DFT results

r²SCAN gives Cu<sub>4</sub>SiGeS<sub>6</sub> [P1] a volume of 17.8 Å³ per atom.

HSE predicts that HfNbNi<sub>2</sub>Si<sub>4</sub> [P4mm] (remark: doubtful) has a largest spin moment on one atom of 0.588 μB.

MS-B86bl gives BaNi<sub>3</sub>P<sub>2</sub> [C2/m] (remark: doubtful: it includes the strain energy of another functional's geometry) a formation energy of -0.64 eV per atom.

GGA-PBEsol gives a neutral missing strontium atom (V<sub>Sr</sub>) (site 2 of 2) in Sr<sub>8</sub>AsP<sub>5</sub> [I-4] (28-atom cell) a density of states within about 0.4 eV of the Fermi level of 0.876 states/eV per atom.

LDA predicts that La<sub>2</sub>NiCuGe<sub>2</sub>(11-20) [P-6m2] (4.2 Å film) has a density of states within about 0.2 eV of the Fermi level of 0.987 states/eV per atom.

HSE06+D3(BJ) predicts that a neutral missing indium atom (V<sub>In</sub>) (site 3 of 6) in In<sub>6</sub>Ga<sub>2</sub>Te<sub>3</sub>Se<sub>5</sub> [P3m1] (48-atom cell) (remark: doubtful) has a net spin moment of the cell of 1 μB.

r²SCAN gives Ge<sub>6</sub>SiC(010) [Cm] (9.4 Å film) an ionization energy of 4.71 eV.

GGA-PBEsol predicts that the (11-20) surface of Cd4HgSe5 [R3m] (8.6 Å film) has an ionization energy of 5.61 eV.

HSE predicts that ScPd<sub>6</sub>Sn<sub>2</sub>(10-10) [P-62m] (19.4 Å film) (remark: doubtful: it includes the strain energy of another functional's geometry) has a surface energy of 1.24 J/m².

r²SCAN predicts that TaRh<sub>2</sub>Ga(110) [P4/mmm] (6.1 Å film) has a density of states within about 0.2 eV of the Fermi level of 0.607 states/eV per atom.

GGA-PBEsol predicts that a (100)-oriented film of Pd<sub>7</sub>Cu<sub>5</sub> (about 7 Å thick ({10-10} on the underlying hexagonal axes), with Ni for the outermost Cu) has a mean distance to the nearest neighbour of 2.536 Å, a height between the outermost atoms of 5.508 Å and a distance from a replaced site to the nearest atom of the rest of the film of 2.441 Å.

GGA-PBEsol gives a (110)-oriented film of WRu<sub>3</sub>Al<sub>2</sub> (about 8 Å thick ({110} on the underlying cubic axes)) a density of states within about 0.2 eV of the Fermi level of 0.664 states/eV per atom.

LDA predicts that Mg<sub>4</sub>Ge<sub>2</sub>SnSiN<sub>8</sub> [C2] has an electron effective mass of 0.25 electron masses.

r²SCAN gives A-site-ordered perovskite LaFe<sub>4</sub>Cu<sub>3</sub>O<sub>12</sub> (remark: doubtful) a density of states within about 0.4 eV of the Fermi level of 0.223 states/eV per atom, a spin polarisation near the Fermi level of 35.11 % and a largest spin moment on one atom of 3.483 μB. When it is measured, the ordered moment is 4 μB (for Fe, 50 K, neutron powder diffraction).

r²SCAN predicts that a neutral missing cadmium atom (V<sub>Cd</sub>) in Ba<sub>2</sub>CdSb<sub>2</sub> [Ibam] (30-atom cell) has a mean outward shift of the defect site's first shell of neighbours of 0.124 Å and a largest shift of a host atom of 0.312 Å.

GGA-PBEsol gives Mg2CdHgTe4 [I-4] a shear modulus (Hill average) of 12.58 GPa, a Young's modulus (Hill average) of 34.06 GPa, an elastic constant C11 of 48.47 GPa, an elastic constant C12 of 33.47 GPa, an elastic constant C13 of 33.75 GPa and an elastic constant C33 of 49.59 GPa.

SevenNet-l3i5 (machine-learned potential) gives Cr<sub>5</sub>Ir [P4/mmm] a formation energy of -0.05 eV per atom.

GGA-PBEsol predicts that NaIrS<sub>2</sub>(11-20) [P-3m1] (7.3 Å film) has a surface energy of 1.21 J/m².

HSE12s gives W<sub>5</sub>Mo<sub>3</sub>(110) [P4/mmm] (11.1 Å film) a computed band gap of 0.00 eV.

ωB97X gives Sr<sub>2</sub>Bi<sub>2</sub>O<sub>2</sub>Te<sub>3</sub> [C2/m] a computed band gap of 5.60 eV.

r²SCAN gives phosphorus on the arsenic site (P<sub>As</sub>) (6-fold site) in La<sub>2</sub>PtAs<sub>2</sub> [P6<sub>3</sub>/mmc] (1 in 12) a lattice constant a of 4.371 Å, a lattice constant c of 15.32 Å, a mean distance from the doped site to its 6 nearest neighbours of 3.064 Å and a change in volume per atom of -0.432 %.

LDA gives CsK<sub>2</sub>At<sub>3</sub>(10-10) [P-3m1] (4.5 Å film) (remark: doubtful: it includes the strain energy of another functional's geometry) a surface energy of 0.23 J/m².

r²SCAN gives a two-dimensional (2D) nanosheet of CoO<sub>8</sub>Cl<sub>2</sub> [R-3] (1 layer) an electron affinity of 5.94 eV.

GGA-PBEsol gives beryllium on the tin site (Be<sub>Sn</sub>) in D019 Ni<sub>3</sub>Sn (1 in 6) a density of states within about 0.4 eV of the Fermi level of 0.993 states/eV per atom.

r²SCAN gives Sc<sub>2</sub>HfPd<sub>3</sub>Ge<sub>3</sub>(110) [Amm2] (3.7 Å film) a surface energy of 1.76 J/m².

r2SCAN+SOC predicts that Zr<sub>2</sub>Sn(001) [Pnma] (13.7 Å film) (remark: doubtful: it includes the strain energy of another functional's geometry) has a surface energy of 1.76 J/m².

r²SCAN gives Ge substituting for As in Zn3AsCl3 [Pm] (1 in 4) a largest spin moment on one atom of 0.173 μB.

r²SCAN predicts that a neutral missing molybdenum atom (V<sub>Mo</sub>) (8-fold site) in Nb<sub>5</sub>Mo<sub>4</sub>Cu [P4/mmm] (40-atom cell) has a density of states within about 0.4 eV of the Fermi level of 0.821 states/eV per atom.

WC predicts that Cs2Fe2TeI7 [P1] (close pair) (remark: not the ground state; doubtful: it includes the strain energy of another functional's geometry) has an interaction energy of the pair (negative for attraction) of -0.811 eV.

HSE predicts that VNi2Ru2Si3 [P-4m2] has a density of states within about 0.4 eV of the Fermi level of 0.398 states/eV per atom.

SOGGA11 gives Cu<sub>2</sub>ZnSiO<sub>4</sub> [C2/m] a computed widest gap near the Fermi level of 1.139 eV and a computed gap between filled and empty levels of 1.139 eV.

r²SCAN predicts that Co<sub>3</sub>NiAg<sub>2</sub>Sb<sub>8</sub> [Cm] (remark: doubtful: it includes the strain energy of another functional's geometry) has an energy of mixing from Co2AgSb4 and Ni2AgSb4 in the R-3m structure of 16.35 meV/atom.